Computed values

In the lab, WS2 (P63/mmc) shows a band gap of 1.4 eV (layered van der Waals crystal, 300 K, ionic liquid-gated ambipolar transistor transfer curves). Within HSE06@PBE, 2H-WS2 is found to have a theoretical band gap of 1.5 eV.
Within HSE, cubic ordered Si0.125Ge0.875 in P-43m (biaxially strained by +1.6% in the (111) plane, cell otherwise fixed) (remark: doubtful: the step to a band edge, which was taken from another method's bands, may not hold here) is found to have a theoretical band gap of 0.5 eV.
Experiment gives Mg3As2 (cubic, Ia-3) a band gap of 2.6 eV. Mg3As2 in Pn-3m was studied in HSE, where its theoretical band gap equals 1.3 eV.
Within optB88-vdW, WMo3Te8 in Imm2 is found to have a theoretical band gap of 0.7 eV.
Within PBE0@PBE, BeZn3Te4 in P3m1 is found to have a theoretical band gap of 3.2 eV.
Within GGA-PBEsol, tetragonal Hf2SrPbO6 in P4/mmm (lattice fixed to that of BaSrHf2O6) is found to have a theoretical band gap of 3.1 eV.
Experimentally, TaBiBa2O6 (R-3) has a band gap of 3.2 eV (film, 40 nm, optical absorption). rhombohedral TaBiBa2O6 in R-3 was studied in HSE, where its theoretical band gap equals 3.7 eV.
TiAlAs in Fdd2 (+2.4% biaxial strain in the (001) plane) was studied in GGA-PBE, where its theoretical band gap equals 0.0 eV.
Within HSE06@PBE, rhombohedral ordered In1.5Al0.5O3 in R32 is found to have a theoretical band gap of 3.3 eV.
Within HSE06@PBE, orthorhombic Zn3SSe2 in Cmc21 (biaxially strained by -1.5% in the (100) plane) is found to have a theoretical band gap of 2.7 eV.
Experiment gives unstrained MgO (rock-salt, Fm-3m) a band gap of 7.8 eV (approximate). MgO in F-43m (on the lattice of ZnO) was studied in GGA-PBE, where its theoretical band gap equals 3.3 eV.
Within GW (G0W0@PBE), Al4Se3S in P3m1 is found to have a theoretical band gap of 2.1 eV.
Within HSE, tetragonal PbGeSi14 in P-42m ([001] axis strained uniaxially by +1.6%) is found to have a theoretical band gap of 0.5 eV.
Within WC, orthorhombic In3PdNi2 in Cmmm (at 3 GPa) is found to have a theoretical band gap of 0.0 eV.
Within r2SCAN+rVV10, orthorhombic HfGeTi2O8 in Pmm2 (biaxially strained by -3% in the (001) plane) is found to have a theoretical band gap of 3.4 eV.
Experimentally, unstrained SiO2 (amorphous) has a band gap of 8.9 eV (approximate). beta-quartz SiO2 (biaxially strained by -1.5% in the (0001) plane) was studied in r2SCAN+rVV10, where its theoretical band gap equals 6.1 eV.
orthorhombic KCNSe in Pbcm was studied in GGA-PBEsol, where its theoretical band gap equals 3.5 eV.
trigonal ordered Sn0.5Si0.5O2 in P321 (lattice fixed to that of GeSiO4) was studied in PBE0, where its theoretical band gap equals 4.8 eV.
orthorhombic GaB3N2P2 in Pmm2 was studied in HSE06@PBE, where its theoretical band gap equals 1.1 eV.
Within GW (G0W0@LDA), trigonal Mg3PSb in P3m1 is found to have a theoretical band gap of 1.1 eV.
Within PBE0@PBE, MgCdZn2S4 in P3m1 (-0.75% uniaxial strain along [11-20]) is found to have a theoretical band gap of 3.3 eV.
Experimentally, unstrained Ir2Sr (Laves, Fd-3m) has a band gap of 0 eV (a metal, no gap). cubic Ir2Sr in Fd-3m (biaxially strained by +1% in the (001) plane) was studied in GGA-PBE, where its theoretical band gap equals 0.0 eV.
Within r2SCAN+D3(BJ)-ATM, rhombohedral Mo2V2O11 in R-3m ([0001] axis strained uniaxially by -1.5%) is found to have a theoretical band gap of 0.9 eV.
Within GGA-PBEsol, hexagonal AlEuGe in P-6m2 is found to have a theoretical band gap of 0.0 eV.